Computed values

Q: What does vdW-DF give for HfZrO4 (P-4m2) (at 12 GPa)?
A: The lowest optical phonon frequency at Γ (imaginary shown as negative) is 110.5 cm^-1.

Task: estimate the PBE result for ordered Sn$_{0.5}$Si$_{0.5}$O$_{2}$ (Pmn2$_{1}$) (+2.4% biaxial strain in the (001) plane, other dimensions held).
Answer: mean nearest-neighbour distance 1.894 Å, shortest bond length from Si to its first coordination sphere 1.792 Å and distance from silicon to the furthest atom in its first coordination sphere 1.964 Å

Q: What does GFN1-xTB (tight binding) give for Ti (Im$\bar{3}$m)?
A: The cell volume per atom is 17.8 Å3/atom.
In the lab, Ti (Im-3m) shows a volume of 17.68 Å³/atom (298 K, diffraction).

Task: estimate the LDA result for ordered Ga$_{0.25}$Al$_{0.75}$P (Cm) (on the lattice of GaAl3As4).
Answer: calculated E$_{g}$ (direct) 1.548 eV

Task: estimate the PBE result for GeSiN$_{2}$O (Cc) (+1.5% biaxial strain in the (100) plane).
Answer: cell volume per atom 13.5 Å3/atom

Task: estimate the SevenNet-l3i5+D3(BJ) (machine-learned potential) result for ScIn$_{2}$GaO$_{6}$ (R3) (+2% uniaxial strain along [1-100], other dimensions held).
Answer: E$_{strained}$ − E$_{unstrained}$ 4.132 meV/atom and uniaxial stress σ (positive in tension) 5.488 GPa

Q: What does PBEsol give for TiVO$_{4}$ (P$\bar{4}$2$_{1}$m) (+1.5% uniaxial strain along [110])?
A: The a-axis lattice constant is 4.591 Å, the lattice constant c is 5.748 Å, the volumetric mass density is 4.464 g/cc, the mean nearest-neighbour distance is 1.878 Å, the shortest bond length from V to its first coordination sphere is 1.827 Å and the distance from vanadium to the furthest atom in its first coordination sphere is 1.984 Å.

Task: estimate the optB88-vdW result for ordered GeS$_{0.25}$Se$_{0.75}$ (Pmm2).
Answer: calculated E$_{g}$ (direct) 0.913 eV

Task: estimate the PBE result for Hg$_{2}$ZnTe$_{3}$ (C2) (+1% uniaxial strain along [100], other dimensions held) (remark: without LO-TO splitting).
Answer: highest Γ-point phonon frequency 180 cm^-1

Q: What does LDA+U give for Pb$_{2}$FeBiO$_{6}$ (Fm$\bar{3}$m) (remark: not the ground state)?
A: The calculated energy band gap is 0.00 eV.

Task: estimate the PBE+D3 result for wurtzite InN (P63mc) (+1% biaxial strain in the (0001) plane) (remark: without LO-TO splitting).
Answer: highest Γ-point phonon frequency 542 cm^-1
As measured, InN (F-43m) has a highest zone-centre phonon of 457 cm⁻¹ (film, Raman scattering).

Q: What does mBJ give for ordered CdSe$_{0.25}$Te$_{0.75}$ (Cm) (+2.4% biaxial strain in the (100) plane)?
A: The electron band mass is 0.16 m0.